HSE gives HfSn₂PtS₈ (hafnium tin platinum sulfide) (space group No. 12) (under biaxial strain of +3% in the (100) plane, other dimensions fixed) a theoretical lowest direct band-gap energy E_dir of 1.739 eV, a strain energy E_s of 12.00 meV atom⁻¹ and a mean in-plane stress σ_∥ (positive = tensile) of 2.656 GPa.
revM11 predicts that ordered BaSe₀.₂₅Te₀.₇₅ (space group No. 65) (under biaxial strain of +1.6% in the (001) plane, other dimensions fixed) has a theoretical lowest direct band-gap energy E_dir of 6.760 eV.
HSE03 predicts that Ag2 Ge1 S3 (space group No. 9) (under biaxial strain of +1% in the (010) plane) has a theoretical lowest direct band-gap energy E_dir of 1.356 eV. In the lab, unstrained Ag2 Ge1 S3 (Cmc21) shows a smallest direct gap of 2.13 eV (powder, UV-vis diffuse reflectance).
r2SCAN+D3(BJ)+SOC gives H1 In1 Se1 (space group No. 2) a theoretical lowest direct band-gap energy E_dir of 1.759 eV.
M06-HF gives Bi1 Mg1 P1 Sn1 (space group No. 24) a theoretical lowest direct band-gap energy E_dir of 4.239 eV.
N12 predicts that AuAlS₂ (gold aluminum sulfide) (space group No. 13) (+0.75% axial strain in the [001] direction) has a theoretical lowest direct band-gap energy E_dir of 1.618 eV.
GGA-PBEsol predicts that vacancy-ordered double perovskite Cs₂PtCl₆ (under an applied pressure of 3 GPa) has a theoretical lowest direct band-gap energy E_dir of 1.616 eV. In the lab, Cs2PtCl6 (Fm-3m) at ambient pressure shows an optical gap of 2.16 eV (powder).
r²SCAN predicts that Ca4Nb2S9 (space group P63/m) has a theoretical lowest direct band-gap energy E_dir of 1.986 eV.
SCAN0 gives As2 S1 Sb2 Se1 Te4 (space group No. 10) a theoretical lowest direct band-gap energy E_dir of 0.831 eV.
DFT-LDA gives As2 Na1 O7 Y1 (space group No. 5) (+2% axial strain in the [100] direction) a theoretical lowest direct band-gap energy E_dir of 3.810 eV.
LDA (VWN) gives KAgF₂ (potassium silver fluoride) (space group No. 194) (under biaxial strain of +1.5% in the (112̄0) plane) a theoretical lowest direct band-gap energy E_dir of 1.780 eV.
HSE gives NaScCdF₆ (sodium scandium cadmium fluoride) (space group No. 143) a theoretical lowest direct band-gap energy E_dir of 7.458 eV.
r²SCAN predicts that F4 Sb1 Tl1 (space group No. 5) (under biaxial strain of +2% in the (001) plane) has a theoretical lowest direct band-gap energy E_dir of 4.421 eV.
r2SCAN+rVV10 predicts that InGa₅As₆ (indium gallium arsenide) (space group No. 157) has a theoretical lowest direct band-gap energy E_dir of 0.626 eV.
HSE gives Ge1 O4 Ti1 (space group No. 119) (under biaxial strain of -3.6% in the (110) plane, other dimensions fixed) a theoretical lowest direct band-gap energy E_dir of 4.454 eV, a strain energy E_s of 43.31 meV atom⁻¹ and a mean in-plane stress σ_∥ (positive = tensile) of -18.97 GPa.
GGA-PBEsol gives CdSc2SiN4 (space group I-42m) (at 10 GPa) a theoretical lowest direct band-gap energy E_dir of 2.953 eV.
r2SCANh gives ordered Sr₀.₅Ca₀.₅O (space group No. 166) a theoretical lowest direct band-gap energy E_dir of 4.956 eV.
HSE gives ordered PbS₀.₅Se₀.₅ (space group No. 166) a theoretical lowest direct band-gap energy E_dir of 0.676 eV. In the lab, PbS0.5Se0.5 (alloy, Fm-3m) shows a band gap of 0.33 eV (300 K).
r2SCAN0+SOC predicts that Sr₄CdO₅ (strontium cadmium oxide) (space group No. 139) has a theoretical lowest direct band-gap energy E_dir of 4.372 eV.
DD-PBE0 predicts that Rb₂AgBi intermetallic (space group No. 63) has a theoretical lowest direct band-gap energy E_dir of 1.404 eV.
GW (G₀W₀@r2SCAN) predicts that Mg1 S3 Se2 Zn4 (space group No. 160) (+3.6% axial strain in the [11̄00] direction) has a theoretical lowest direct band-gap energy E_dir of 2.840 eV.
HSE06+D3(BJ) predicts that Hf1 Pt2 S5 Se1 (space group No. 156) has a theoretical lowest direct band-gap energy E_dir of 1.352 eV.
optB88-vdW gives YNbO₄ (yttrium niobium oxide) (space group No. 13) a theoretical lowest direct band-gap energy E_dir of 3.797 eV. When YNbO4 (C2/c) is measured, the optical gap is 4.3 eV (luminescence excitation spectrum).
revPBE0 predicts that Cu1 P3 Si2 (space group No. 44) (under biaxial strain of -3% in the (100) plane, other dimensions fixed) has a theoretical lowest direct band-gap energy E_dir of 0.802 eV.
HSE predicts that K2MgH3F (space group Immm) (at 4.5 GPa) has a theoretical lowest direct band-gap energy E_dir of 5.322 eV.
BEEF-vdW gives GaAl2B2As5 (space group Imm2) a theoretical lowest direct band-gap energy E_dir of 0.543 eV.
HSE predicts that Na₄Ta₃NbO₁₂ (sodium tantalum niobium oxide) (space group No. 229) has a theoretical lowest direct band-gap energy E_dir of 3.529 eV.
mBJ predicts that ordered AlAs₀.₅Sb₀.₅ (space group No. 156) (under biaxial strain of -3.6% in the (101̄0) plane, other dimensions fixed) has a theoretical lowest direct band-gap energy E_dir of 0.911 eV.
HSE gives Al1 B1 N2 (space group No. 8) (under an applied pressure of 3 GPa) a theoretical lowest direct band-gap energy E_dir of 4.859 eV.
r²SCAN predicts that Cs₂PbF₆ (cesium lead fluoride) (space group No. 164) (under an applied pressure of 4.5 GPa) has a theoretical lowest direct band-gap energy E_dir of 4.589 eV.
GGA-PBEsol gives Bi1 Ga2 Rh4 Sb1 Ta4 (space group No. 82) a theoretical lowest direct band-gap energy E_dir of 0.761 eV.
evGW0@r2SCAN predicts that AlB2N3 (space group P3m1) (+1% biaxial strain in the (11-20) plane) has a theoretical lowest direct band-gap energy E_dir of 6.085 eV.